Simulation summary

[B3LYP] strontium tin oxide (space group No. 74): calculated widest gap near the Fermi level = 3.745 eV, calculated gap between filled and empty levels = 3.745 eV [measured: SrSnO3 (Pnma): band gap 4.1 eV]
[vdW-DF-cx] Pb3Mg2S3Se2 (space group No. 12), As atom occupying a S lattice site (next to 3 Mg and 3 Pb), substitution level 1/9: calculated widest gap near the Fermi level = 0.559 eV, calculated gap between filled and empty levels = 0.000 eV
[PBE0] brownmillerite barium indium oxide, Pb atom occupying an In lattice site (6-fold site), substitution level 1/8 (remark: doubtful: the moment doesn't fit the electron count, so bands are partly filled on this k-mesh): calculated widest gap near the Fermi level = 0.933 eV, calculated gap between filled and empty levels = 0.000 eV, net spin moment of the cell = 0.750 μB, largest spin moment on one atom = 0.149 μB [measured: Ba2In2O5 (Ima2): optical gap 2.94 eV (at an unstated temperature, by diffuse reflectance spectroscopy, on a polycrystal)]
[HSE06] gallium aluminum arsenide Ga2AlAs3 (space group No. 157): calculated widest gap near the Fermi level = 1.481 eV, calculated gap between filled and empty levels = 1.481 eV
[HSE06] AlIn2As2Sb (space group No. 8), Te atom occupying an As lattice site (next to 1 Al and 3 In), substitution level 1/12: calculated widest gap near the Fermi level = 0.635 eV, calculated gap between filled and empty levels = 0.000 eV
[r²SCAN] 1T-hafnium(IV) sulfide (space group No. 164), Ni atom occupying a Hf lattice site, substitution level 1/9: calculated widest gap near the Fermi level = 0.554 eV, calculated gap between filled and empty levels = 0.554 eV [measured: undoped HfS2 (P-3m1): band gap 2.02 eV (300 K, transmittance and thermoreflectance)]
[CAM-B3LYP] lithium barium rhenium nitride LiBa2ReN4 (space group No. 11), W atom occupying a Re lattice site, substitution level 1/4 (remark: doubtful): calculated widest gap near the Fermi level = 4.147 eV
[MN12-SX] Chevrel-phase Mo3Te4: calculated widest gap near the Fermi level = 1.228 eV [measured: band gap 0 eV (hR15, a metal, no gap)]
[DD-RSH-CAM] Mg4STe3 (space group Pmm2), As substituting for S, 1 in 4 (remark: doubtful): calculated widest gap near the Fermi level = 1.721 eV
[ωB97X] cotunnite-type calcium difluoride: calculated widest gap near the Fermi level = 14.94 eV, calculated gap between filled and empty levels = 14.94 eV [measured: CaF2 (Fm-3m): band gap 11.8 eV]
[HSE06] trirutile-type magnesium ditantalate: calculated widest gap near the Fermi level = 4.375 eV, calculated gap between filled and empty levels = 4.375 eV [measured: band gap 4.28 eV (absorption edge in optical transmission)]
[GGA-PBEsol] ordered K0.5Na0.5TlO (space group No. 8), Pb atom occupying a Tl lattice site (site 1 of 2), substitution level 1/12: calculated widest gap near the Fermi level = 0.902 eV, calculated gap between filled and empty levels = 0.000 eV
[SCAN0] copper hafnium selenide Cu2HfSe3 (space group No. 11): calculated widest gap near the Fermi level = 2.006 eV, calculated gap between filled and empty levels = 2.006 eV
[r2SCAN0] calcium metagermanate wollastonite (space group No. 2), Bi atom occupying a Ge lattice site (site 2 of 3), substitution level 1/6 (remark: doubtful): calculated widest gap near the Fermi level = 3.429 eV
[HSE06] ordered Sn0.0625Si0.4375Ge0.5 (space group No. 5): calculated widest gap near the Fermi level = 0.983 eV, calculated gap between filled and empty levels = 0.983 eV
[r²SCAN] ordered In0.2Ga0.4Al0.4P (space group No. 8): calculated widest gap near the Fermi level = 1.829 eV, calculated gap between filled and empty levels = 1.829 eV
[B1WC] cubic CaSiO3 perovskite (space group Pm-3m), Pd substituting for Si, 25% Pd: calculated widest gap near the Fermi level = 3.580 eV, calculated gap between filled and empty levels = 2.602 eV
[HSE06] SrLa2RuO6 (space group R-3), N substituting for O, 1 in 24: calculated widest gap near the Fermi level = 1.804 eV, calculated gap between filled and empty levels = 1.804 eV, net spin moment of the cell = 9 μB, largest spin moment on one atom = 1.520 μB
[HSE06] Ag2CdSiS2Se2 (space group Fmm2), I substituting for S, 1 in 8: calculated widest gap near the Fermi level = 1.389 eV, calculated gap between filled and empty levels = 0.000 eV
[HSE06] ordered In0.1Al0.9Sb (space group No. 1), Sn atom occupying an Al lattice site (site 9 of 9), substitution level 1/18: calculated widest gap near the Fermi level = 0.747 eV, calculated gap between filled and empty levels = 0.000 eV
[HSE06+D3(BJ)] NbOCl2Br (space group No. 5), Te atom occupying a Br lattice site, substitution level 1/6: calculated widest gap near the Fermi level = 1.186 eV, calculated gap between filled and empty levels = 1.186 eV, net spin moment of the cell = 1 μB, largest spin moment on one atom = 0.562 μB
[r²SCAN] chalcopyrite CuBSe2 (space group No. 122), Zr atom occupying a Cu lattice site, substitution level 1/8: calculated widest gap near the Fermi level = 0.992 eV, calculated gap between filled and empty levels = 0.000 eV
[r2SCANh] Ga6InP5As2 (space group No. 160), neutral Ga vacancy defect (site 3 of 6), supercell of 42 atoms: calculated widest gap near the Fermi level = 0.871 eV, calculated gap between filled and empty levels = 0.000 eV
[HSE06] strontium scandate (space group No. 63): calculated widest gap near the Fermi level = 4.492 eV, calculated gap between filled and empty levels = 4.492 eV